Calculated properties

Experiment gives unstrained ZnO (P63mc) a volume of 11.90 Å³/atom (293 K, diffraction). When rock salt ZnO [Fm-3m] (under biaxial strain of -0.5% in the (001) plane) is calculated with PET-MAD-S 1.6+D3(BJ) (machine-learned potential), the volume is 9.5 Å³/atom.
When orthorhombic CoPtAl2 [Imm2] is calculated with DFT-PBE, the volume is 13.2 Å³/atom.
In the lab, unstrained BN (F-43m) shows a volume of 5.91 Å³/atom (diffraction). We ran DFT-PBE on w-BN [P63mc] (-1.6% uniaxial strain along [11-20]) and found that its volume is 5.9 Å³/atom.
We ran MACE-MPA-0 (machine-learned potential) on orthorhombic InAl2P3 [Pmm2] (under biaxial strain of -1.2% in the (010) plane) and found that its volume is 22.2 Å³/atom.